Calculated properties

At the LDA level, D022 TiAl3 (space group I4/mmm) shows an atomic volume of 15.1 Å³ per atom. According to GGA-PBEsol, NiPd2Sb4 (space group Cm) has an atomic volume of 20.3 Å³ per atom. At the PET-OMat-S (machine-learned potential) level, SnCdPAs (space group R3m) shows an atomic volume of 28.3 Å³ per atom. According to AM05, Na3RbF4 (space group Pm-3m) has an atomic volume of 16.3 Å³ per atom. According to rev-vdW-DF2, W3S3TeSe2 (space group Cm) has an atomic volume of 20.1 Å³ per atom. According to GGA-PBE, Zr4SrBa3O12 (space group Pm) has an atomic volume of 14.9 Å³ per atom. At the GGA-PBEsol level, SnGe2 (space group P-3m1) shows an atomic volume of 26.7 Å³ per atom. At the WC level, CuO (space group P42/mmc) shows an atomic volume of 10.8 Å³ per atom. When CuO (C2/c) is measured, the volume is 10.11 Å³/atom (diffraction).